First-principles data

compound  symmetry  case  method  remark  computed E_g [eV]  expt.
Sc5RhPd4  P4/mmm  +2% biaxial strain in the (100) plane  r2SCAN  -  0.00  -
PtSiS  Pca21  -  MS-B86bl  -  1.41  -
KZnCoH6  P312  at 5 GPa  SCAN0  -  4.10  -
C8H14O4  P1  at 1.5 GPa  HSE06+D3(BJ)  -  6.74  -
Mg2Ge  Pnma  -0.8% biaxial strain in the (001) plane  TASK  -  0.00  unstrained Mg2Ge (Fm-3m): band gap = 0.74 eV (extrapolated to 0 K)
W2MoSe6  P-6m2  -  DD-RSH-CAM  -  1.51  -
A15 Nb3Ge  -  -0.5% biaxial strain in the (111) plane  HSE06  -  0.00  unstrained Nb3Ge (Pm-3n): band gap = 0 eV (a metal, no gap)
CH6N3O4Re  P-1  at 4 GPa  HSE06+D3(BJ)  -  4.47  -
Lu8O8H7F  R3m  at 10 GPa  HSE06  -  4.35  -
InBNP  C2/m  -  r2SCAN  -  1.21  -
MgHgSe2  R3m  -  LC-ωPBE  -  5.50  -
CsRbSb2O5  P1  on the lattice of CsRbBi2O5  WC  -  2.82  -
AgPt4Zn3  I4/mmm  on the lattice of MgPt4Zn3  r2SCAN  -  0.00  -
CH4N2Se  P2_1/c  on the lattice of CH4N2S  HSE06+D3  -  4.85  -
WFeIr6  P4/mmm  -  LDA  -  0.00  -
87R-SiC  -  +2.4% biaxial strain in the (11-20) plane, other dimensions held  PBEsol  -  1.69  unstrained SiC (hexagonal, P63mc): band gap = 3.0 eV (293 K)
CuAuAl2Se4  I-4  at 1 GPa  HSEsol  -  1.73  -
BaIr2BAs  I4mm  +1.8% shear strain between [110] and [001]  HSE06  -  0.00  -
GaBN2  P3m1  -  QSGW  -  5.57  -
In3AlP2Sb2  Fmm2  -  PBEsol  doubtful: the gap is so narrow that the bands may be crossed or inverted  0.11  -
C2H7N3S2  P-1  at 2 GPa  PBEsol+D3  -  1.33  -
NiCu2Mn2O6  R3  -  HSE06  -  1.29  -
MgCdSe2  Amm2  +1% biaxial strain in the (100) plane, other dimensions held  LDA  -  1.10  -
Hg3GeO4  P1  -  HSE06+D3(BJ)  -  2.73  -
C4H8Cl2N8Zn  P2_1/c  at 6 GPa  DD-RSH-CAM  -  7.35  -
Cu7Cd  Fm-3m  on the lattice of Cu7In  r2SCAN-L  -  0.00  -
CuNi3Sn3  Cm  -  HISS  -  0.00  -
GaAlPAs  P3m1  -  GW (G₀W₀@PBE)  -  1.71  -
C3H3BrN2S3  P21/m  -0.5% biaxial strain in the (001) plane  HSE06+D3(BJ)  -  2.23  -
cubic BaTiO3  -  -  optB88-vdW  -  1.73  band gap = 3.41 eV (thermal gap from high-temperature equilibrium conductivity (above 600 C), conductivity minimum vs PO2)
Sc2PdAg  Fm-3m  -  r2SCAN-L  -  0.00  -
CuWS2Se2  P-3m1  -  PBEsol+DMFT  -  0.00  -